Tm5Re2O12 (C2/m): theory against experiment

Volume
- experiment: 13.16 Å³/atom (293 K, diffraction)
- calculated, DFT (PBE): 12.82 Å³/atom
- calculated, DFT (r2SCAN): 12.51 Å³/atom